First-principles data

compound	space group	case	method	result	lab value
cubic Li2ZnGe	F-43m	-	r2SCANh	computed minimum direct band gap 1.45 eV	-
CsCl-type cesium iodide	Pm-3m	-	rev-vdW-DF2	bulk modulus B 13 GPa	bulk modulus = 12.6 GPa
rock-salt lanthanum monosulfide	Fm-3m	-	r2SCAN+rVV10	elastic stiffness c33 212 GPa; elastic stiffness c44 23.4 GPa; elastic stiffness c66 23.4 GPa	-
half-Heusler TiCoSb	F-43m	-	r2SCAN+rVV10	spin magnetic moment of Ti 0.00 Bohr magnetons; spin magnetic moment of Co 0.00 Bohr magnetons	-
alpha-tin selenide	-	-	LAK	volume 32.1 A^3/atom	SnSe (Fm-3m): volume = 27.27 Å³/atom (diffraction)
2-MnP4	P-1	-	r2SCAN+D4	unit-cell parameter a 5.079 Å; lattice parameter b 5.793 Å; cell length c 5.825 Å; lattice angle α 107.23 degrees; angle between the a and c axes 115.89 degrees; interaxial angle gamma 93.77 degrees	a = 5.861, b = 5.104, c = 5.836 Å (diffraction, on the paper's own axes)
D023 HfAl3	I4/mmm	-	RPBE	unit-cell parameter a 4.027 Å; cell length c 17.317 Å	a = 3.988, c = 17.157 Å (diffraction)
monoclinic Rb2Zn3(SeO3)4	P21/c	at the r²SCAN equilibrium geometry	LAK	computed electronic band gap 4.57 eV	-
hexagonal YbAgGe	P-62m	-	r2SCAN0	volume 19.8 A^3/atom	volume = 19.81 Å³/atom (diffraction)
orthorhombic silver tungstate	Pnn2	-	revPBE+D3	heat of formation -1.12 eV per atom	Ag2WO4 (phase not stated): formation enthalpy = -221.2 kcal/mol (298 K)
NaCl-type indium monotelluride	-	-	PBE0	unit-cell parameter a 6.217 Å	a = 6.177 Å (298 K)
roquesite (copper indium sulfide)	-	-	r2SCANh	computed electronic band gap 1.09 eV	band gap = 1.5 eV (chalcopyrite)
YAH (yttrium orthoaluminate)	-	at the r²SCAN equilibrium geometry	r2SCANh	computed minimum direct band gap 5.56 eV	-
monoclinic KEuSiS4	P21	at the r²SCAN equilibrium geometry	LAK	computed electronic band gap 0.08 eV	band gap = 1.72 eV
EuO	Fm-3m	-	PBEsol	speed of sound for longitudinal waves 4.77 km/s; vT 2.80 km/s; Debye temperature TD 370 K	Debye temperature = 353 K
orthorhombic PbAlO(BO3)	Pnma	-	PBE+D3	heat of formation -2.35 eV per atom	-